intermetallic MoRu₄Al₃ in I4/mmm, no. 139 was studied in r2SCAN, where its lattice parameter a equals 4.257 Å and its unit cell dimension c equals 12.04 Å. Within r2SCAN, Au substituting for Cu (AuCu) in yttrium copper telluride Y₅CuTe₄ in I4/m, no. 87 (sublattice concentration 1/4) is found to have a lattice parameter a of 9.667 Å, a unit cell dimension c of 6.120 Å, an avg. dopant–NN distance (6 neighbors) of 2.927 Å and an atomic volume change ΔΩ/Ω0 of 0.498 %. Co substituting for Zr (CoZr) in rock-salt zirconium monocarbide (sublattice concentration 1/16) was studied in r2SCAN, where its lattice parameter a equals 4.683 Å, its avg. dopant–NN distance (6 neighbors) equals 2.313 Å and its atomic volume change ΔΩ/Ω0 equals -1.798 %. Within r2SCAN, C substituting for N (CN) (site 3 of 4) in Al₃Ga₃N₄P₂ in P3m1, no. 156 (sublattice concentration 1/12) is found to have a lattice parameter a of 3.335 Å, a unit cell dimension c of 16.86 Å, an avg. dopant–NN distance (4 neighbors) of 1.981 Å and an atomic volume change ΔΩ/Ω0 of -0.168 %. Within r2SCAN, VCo2NiSi5 in Imm2 is found to have a lattice parameter a of 3.753 Å, a b-axis length of 3.761 Å, a unit cell dimension c of 16.37 Å, a calculated density of 5.287 g cm⁻³, an average distance from each atom to its closest neighbor of 2.299 Å and a separation of the closest pair of atoms of 2.279 Å. Cd substituting for Hg (CdHg) (site 1 of 2) in copper mercury aluminum selenide CuHg₂AlSe₄ in I4̄, no. 82 (sublattice concentration 1/8) was studied in r2SCAN, where its lattice parameter a equals 5.913 Å, its unit cell dimension c equals 11.53 Å, its avg. dopant–NN distance (4 neighbors) equals 2.655 Å and its atomic volume change ΔΩ/Ω0 equals -0.122 %. Within r2SCAN+rVV10, Se₃TaTeW in P6̄m2, no. 187 is found to have a lattice parameter a of 3.436 Å and a unit cell dimension c of 26.75 Å. Within PBEsol, EuBrI in Pnma is found to have a lattice parameter a of 8.235 Å, a b-axis length of 4.667 Å and a unit cell dimension c of 9.575 Å. When it is measured, a = 8.372, b = 4.74, c = 9.799 Å (293 K, diffraction, on the paper's own axes). C substituting for N (CN) (site 2 of 2) in B₅N₄P in I4̄m2, no. 119 (12.5% C-doped) was studied in r2SCAN, where its lattice parameter a equals 2.665 Å, its unit cell dimension c equals 19.61 Å, its avg. dopant–NN distance (4 neighbors) equals 1.587 Å and its atomic volume change ΔΩ/Ω0 equals 0.730 %. Within r2SCAN, Zr substituting for La (ZrLa) in intermetallic SrLaY₂Co in P2/m, no. 10 (sublattice concentration 1/6) is found to have a lattice parameter a of 5.240 Å, a b-axis length of 5.540 Å, a unit cell dimension c of 5.544 Å, an avg. dopant–NN distance (2 neighbors) of 2.529 Å and an atomic volume change ΔΩ/Ω0 of -2.278 %. intermetallic TiTaAl₂ in P4/mmm, no. 123 was studied in r2SCAN, where its lattice parameter a equals 3.976 Å and its unit cell dimension c equals 4.099 Å. Within r2SCAN, Y substituting for Sr in SrSiO3 in Pm-3m (1 in 8) is found to have a lattice parameter a of 3.679 Å, an avg. dopant–NN distance (12 neighbors) of 2.540 Å and an atomic volume change ΔΩ/Ω0 of 1.718 %.